ordered Ga0.5Al1.5O3 (space group R3, No. 146)
functional: HSE06@PBE
calculated band gap E_g: 6.7 eV
experiment: Ga0.5Al1.5O3 (alloy, R-3c): band gap = 7.88 eV (film, XPS energy-loss onset)

Cu3In2AlO6 (space group C2/m)
functional: PBE0
calculated band gap E_g: 2.7 eV

SnSi4C7 (space group P-6, No. 174)
functional: HSE06@PBE
calculated band gap E_g: 0.8 eV

BO2N (space group Pmm2)
functional: DFT (LDA)
remark: doubtful: it relaxed to a cell whose proportions differ from the given one's by over 8%
calculated band gap E_g: 0.2 eV

Ba3B2As4 (space group P2_12_12_1, No. 19), -1% biaxial strain in the (010) plane
functional: HSE06@PBE
calculated band gap E_g: 1.8 eV

Al2CuRuNi2 (space group P-4m2, No. 115), at 10 GPa
functional: TPSS
calculated band gap E_g: 0.0 eV

Ag5In3O4 (space group Cm, No. 8)
functional: DFT (r2SCAN)
remark: doubtful: the gap is so narrow that the bands may be crossed or inverted
calculated band gap E_g: 0.0 eV

ordered PbZr0.5Ti0.5O3 (space group P4mm, No. 99)
functional: GW (G0W0 from PBE)
calculated band gap E_g: 3.6 eV

lead metastannate (PbSnO3) (space group P4mm, No. 99)
functional: GW (G0W0 from PBE)
calculated band gap E_g: 2.3 eV
experiment: PbSnO3 (Fd-3m): band gap = 2.8 eV (powder, UV-vis diffuse reflectance)

InAgPdMn (space group F-43m, No. 216)
functional: DFT (r2SCAN)
calculated band gap E_g: 0.0 eV

ordered Ba0.5Ca0.5HfO3 (space group P4mm, No. 99)
functional: SCAN
calculated band gap E_g: 3.9 eV

Ta2ScYO8 (space group P2, No. 3), +1.5% biaxial strain in the (001) plane
functional: DFT (PBE)
calculated band gap E_g: 4.2 eV

Ga3PAs2 (space group Imm2, No. 44)
functional: WC
calculated band gap E_g: 0.8 eV

SnSeTe, two-dimensional structure
functional: hybrid DFT (HSE06)
calculated band gap E_g: 0.4 eV

InGaS3 (space group R-3)
functional: DFT (PBEsol)
calculated band gap E_g: 0.2 eV
experiment: InGaS3 (P61): band gap = 2.73 eV (imaging spectroscopic ellipsometry)

La7Ni3 (space group P63mc), +1% biaxial strain in the (10-10) plane
functional: optB86b-vdW
calculated band gap E_g: 0.0 eV
experiment: unstrained La7Ni3 (hexagonal, P63mc): band gap = 0 eV (a metal, no gap)

NiCoO4, two-dimensional structure, +2% uniaxial strain along a shortest lattice vector, other dimensions held
functional: DFT (PBEsol)
calculated band gap E_g: 0.0 eV

orthorhombic sodium tetrafluoroborate
functional: DFT (PBE)
calculated band gap E_g: 8.0 eV

Hf2NTe (space group Pmm2, No. 25)
functional: DFT (PBE)
calculated band gap E_g: 0.0 eV

Fe2BiAlO6 (space group R3, No. 146), -0.75% uniaxial strain along [0001]
functional: DFT (PBEsol)
calculated band gap E_g: 0.4 eV

alpha-PbF2 (space group Pnma)
functional: rev-vdW-DF2
calculated band gap E_g: 4.3 eV
experiment: PbF2 (cubic, Fm-3m): band gap = 5.0 eV

Sn2Ge2SeTe3 (space group Pm)
functional: GW (G0W0 from PBE)
calculated band gap E_g: 0.3 eV

GaSc2 (space group P6_3/mmc, No. 194)
functional: LDA (VWN)
calculated band gap E_g: 0.0 eV

ordered Sn0.5Si2Ge1.5C (space group Cm, No. 8), +2% uniaxial strain along [001], other dimensions held
functional: WC
calculated band gap E_g: 0.0 eV

ordered W0.5Mo0.5SSe (space group P-6m2, No. 187)
functional: PBE+D3(BJ)
calculated band gap E_g: 0.8 eV
experiment: W0.5Mo0.5SSe (alloy, P63/mmc): optical gap = 1.74 eV (nanostructure, UV-Vis absorbance)

Ag3KSe2 (space group C2/m, No. 12), +3% biaxial strain in the (010) plane
functional: B3LYP
calculated band gap E_g: 1.1 eV
experiment: unstrained Ag3KSe2 (C2/m): band gap = 1.0 eV (powder, UV-vis spectroscopy)

lanthanum manganite (LaMnO3) (space group R-3c, No. 167)
functional: HSEsol
calculated band gap E_g: 0.0 eV
experiment: LaMnO3 (orthorhombic perovskite, Pnma): band gap = 1.3 eV

zinc-blende ScN (space group F-43m)
functional: hybrid DFT (HSE06)
calculated band gap E_g: 3.6 eV
experiment: ScN (Fm-3m): band gap = 0.9 eV

ordered Ga0.5Al0.5N (space group P3m1, No. 156)
functional: DFT (r2SCAN)
calculated band gap E_g: 3.4 eV

ordered Sn0.3125Ge0.4375Si0.25 (space group P3m1, No. 156), +4.5% shear strain between [1-100] and [11-20]
functional: DFT (PBEsol)
calculated band gap E_g: 0.0 eV

4H-germanium, -3% biaxial strain in the (10-10) plane
functional: PBEsol0
remark: doubtful: the step to a band edge, which was taken from another method's bands, may not hold here
calculated band gap E_g: 0.3 eV

delta-H3AlO3, +2% biaxial strain in the (001) plane
functional: DFT (PBE)
calculated band gap E_g: 5.4 eV